Calculated properties

Calculations on trigonal Bi3Ga2In in P3m1 (biaxial ε_∥ = -0.8%, (0001) plane) with GGA-PBE yield a DOS within ~0.2 eV of E_F of 0.126 states/eV per atom, a strain energy E_s of 0.981 meV atom⁻¹ and a mean in-plane stress (negative in compression) of -0.553 GPa. Calculations on cubic MoTe2 in Pa-3 with GGA-PBE yield a total magnetic moment per atom of 0.67 μB/atom. Calculations on KScZr2O6 in Pmm2 with SevenNet-0 (machine-learned potential) yield a compression modulus of 105 GPa. Calculations on trigonal AlAsIn3P3 in P3m1 (+0.75% strain applied along the [0001] axis) with r²SCAN yield a V/N of 25.1 A^3/atom. Calculations on a sheet of SSeW (uniaxially strained by +0.75% along a shortest lattice vector) with GGA-PBE yield a hole effective mass m_h* harmonically averaged over directions of 0.436 m_e, a strain energy E_s of 0.618 meV atom⁻¹ and a uniaxial stress (tension positive) of 0.924 N/m. Calculations on MgI2O6 in P21 with GGA-PBE yield a V/N of 15.7 A^3/atom. Calculations on monoclinic AlCd2GaO8Sc2 in Pm with GGA-PBEsol yield a ρ of 5.314 g cm⁻³, an avg. NN distance r_NN of 1.986 angstrom, an a of 5.740 angstrom, a unit-cell parameter b of 3.313 angstrom, a c lattice constant of 9.068 angstrom and a cell angle beta (conventional cell) of 102.2 degrees. Calculations on monoclinic BiNaO3 in C2/m with r²SCAN yield an E_form of -1.24 eV per atom. With GGA-PBEsol, we obtain for WS3 in Cmcm an E_form of -0.04 eV per atom. Calculations on a sheet of ordered AlSe0.5S0.5 with LDA yield an ionization potential of 6.10 eV. Calculations on a sheet of Cu2S2Se2W (-0.8% in-plane biaxial strain) with GGA-PBE (remark: doubtful: the differences between the cells may be largely numerical noise or rounding) yield an average electron effective mass of 1.20 m_e. Calculations on willemite-II N4Si3 with GGA-PBEsol yield a compression modulus of 261 GPa. Experimentally, N4Si3 (P63/m) has a bulk modulus of 270 GPa (equation of state).